First-principles data

SnPt2Sc2 (P4/mbm, #127) by the RPA on formation and cohesion (on PBEsol's orbitals) (remark: from white Sn) => RPA formation energy -1.13 eV per atom
Ti5Al11 (I-4m2) by the RPA on formation and cohesion (on PBEsol's orbitals) (remark: from hcp Ti) => RPA formation energy -0.41 eV per atom
MoN2 (P63/mmc) by the RPA on formation and cohesion (on PBEsol's orbitals) => RPA formation energy -0.19 eV per atom, cohesive energy in the random-phase approximation 5.54 eV per atom
Ca2CoNiSi6 (Amm2) by the RPA on formation and cohesion (on PBEsol's orbitals) (remark: from ferromagnetic hcp Co) => RPA formation energy -0.40 eV per atom
L12 Pd3Ti by the RPA on formation and cohesion (on PBEsol's orbitals) (remark: from hcp Ti) => RPA formation energy -0.68 eV per atom [measured: Pd3Ti (P63/mmc): formation enthalpy = -260 kJ/mol, or -0.6737 eV/atom (powder, direct synthesis calorimetry)]
Li2Ga (Cmcm) by the RPA on formation and cohesion (on PBEsol's orbitals) => RPA formation energy -0.30 eV per atom, cohesive energy in the random-phase approximation 2.17 eV per atom [measured: formation enthalpy = -73.8 kJ/mol (by direct reaction calorimetry)]
Sn2Li7 (P-3m1, #164) by the RPA on formation and cohesion (on PBEsol's orbitals) (remark: from white Sn) => RPA formation energy -0.42 eV per atom [measured: Sn2Li7 (Cmmm): formation enthalpy = -366.3 kJ/mol (powder, 298 K)]
PtSrSi (P2_13, #198) by the RPA on formation and cohesion (on PBEsol's orbitals) => RPA formation energy -0.97 eV per atom